Computed values

Rb₂K₄S₃ (space group Amm2)
functional: HSE06
theoretical E_g^dir: 3.08 eV

K2Na8O5 (space group R-3m)
functional: r2SCAN+rVV10
volumetric mass density: 2.41 g cm⁻³
formation energy with respect to competing phases: 30 meV atom⁻¹
cohesion energy: 3.00 eV/atom

Sc5Pd2Pt8Al5 (space group I4/m)
functional: PBE
theoretical band gap: 0.00 eV

V₂O₂F (space group I4/mmm)
functional: r2SCAN+rVV10
largest atomic magnetic moment: 1.70 μ_B
μ_0M_s: 0.00 T
unsigned degree of spin polarisation at E_F: 0.0 %
magnetic energy difference ΔE = E_other − E_FM (lowest-energy other order): -122.1 meV per magnetic atom

TlLuTa₂O₈ (space group C2)
functional: r2SCAN
volumetric mass density: 9.93 g cm⁻³
formation energy with respect to competing phases: 39 meV atom⁻¹
cohesion energy: 6.56 eV/atom

Sr₃Mn₃W₂O₁₂ (space group C2)
functional: r2SCAN
E_f: -2.60 eV/atom

SnTaS₂ (space group P6₃/mmc)
functional: PBE
volume: 21.4 Å^3/atom
lab value: volume = 20.49 Å³/atom (diffraction)

B2 LaHg
functional: PBEsol
remark: the magnetic order is undecided
magnetic moment per atom: 0.14 μB per atom

FeF₂ (space group P3̄m1)
functional: constrained RPA (on PBEsol's bands without spin)
Hubbard parameter U of the frontier d bands in the constrained random-phase approximation: 6.7 eV
cRPA Hund's coupling J for the frontier d bands: 0.61 eV
cRPA U/W ratio of the frontier d bands: 4.30
ion-to-ion electron-transfer cost over the orbitals' spread due to hopping: 11.72

Rb₃Pb₃Bi (space group R3c)
functional: HSE06
theoretical band gap: 1.24 eV

EuHfO3 (space group Imma)
functional: r2SCAN
remark: the magnetic order is undecided
largest atomic magnetic moment: 6.72 μ_B
μ_0M_s: 1.20 T
magnetic energy difference ΔE = E_other − E_FM (lowest-energy other order): 1 meV per magnetic atom

Mn₂Pt₂Al (space group I4/mmm)
functional: r2SCAN
volume: 14.6 Å^3/atom

orthorhombic GeS
functional: r2SCAN
magnetic moment per atom: 0.00 μB per atom

RbBa₂Nb₃O₁₀ (space group Amm2)
functional: HSE06
theoretical band gap: 2.02 eV

LiPd₂Sn (space group Fm3̄m)
functional: PBE
volume: 16.0 Å^3/atom
lab value: volume = 15.36 Å³/atom (diffraction)

RbAlO₂ (space group Cmce)
functional: r2SCAN
volumetric mass density: 3.60 g cm⁻³
formation energy with respect to competing phases: 41 meV atom⁻¹

Nb₅Se₂ (space group I4/mmm)
functional: r2SCAN+rVV10
E_f: -0.53 eV/atom

portlandite (Ca(OH)₂), orbitals: Ca H O
functional: r2SCAN+rVV10
relative Ca-s weight at the conduction band edge of the isolated layer: 28 %
Ca d character at the conduction band minimum of the free-standing monolayer: 5 %
relative H-s weight at the conduction band edge of the isolated layer: 19 %
relative O-s weight at the conduction band edge of the isolated layer: 11 %
O p-orbital character of the CBM in the freestanding monolayer: 3 %

YWO₄Br (space group P1̄), compare: mixture
functional: LDA
DFT-LDA atomic volume: 16.62 Å^3/atom
E_f (LDA): -2.753 eV/atom

K₄Na₄O(O₂)₃ (space group P6̄m2)
functional: r2SCAN
E_f: -1.18 eV/atom

La₂IBr₂ (space group C2/m)
functional: HSE06
theoretical band gap: 0.65 eV

GeReF₈ (space group P4/mmm)
functional: r2SCAN
magnetic moment per atom: 0.00 μB per atom

KBe₂F₅ (space group P321)
functional: PBE
volume: 14.5 Å^3/atom

InRh(BO₃)₂ (space group R3̄)
functional: r2SCAN+rVV10
volume: 9.7 Å^3/atom